DFT results

formula & symmetry & case & theory & calculated energy band gap [eV] & experiment \\
\hline
Ti$_{3}$Ta$_{3}$Ru$_{4}$Cu$_{2}$ & P$\bar{3}$m1 & - & PBE & 0.00 & - \\
Co$_{2}$NiMn & I4/mmm & same cell size and shape as Co$_{2}$NiAl & revPBE & 0.00 & - \\
AlNbO$_{4}$ & Cmmm & - & HSE06@PBE & 3.39 & - \\
ScBiSe$_{2}$Te & R3m & - & HSE06 & 1.19 & - \\
2H-MoTe2 & P63/mmc & +3.6% uniaxial strain along [1-100] & LDA & 0.52 & unstrained MoTe2 (2H, P63/mmc): band gap = 1.0 eV (indirect, bulk) \\
GaInAsSb & C2/m & at a pressure of 6 GPa & PBE & 0.00 & - \\
TiMo$_{2}$ReTe$_{8}$ & P$\bar{6}$m2 & at a pressure of 1 GPa & rev-vdW-DF2 & 0.00 & - \\
defect chalcopyrite ZnIn$_{2}$Se$_{4}$ & - & biaxial ε$_{∥}$ = +1%, (001) plane & HSE06+D3(BJ) & 1.94 & unstrained ZnIn2Se4 (I-4): band gap = 1.82 eV \\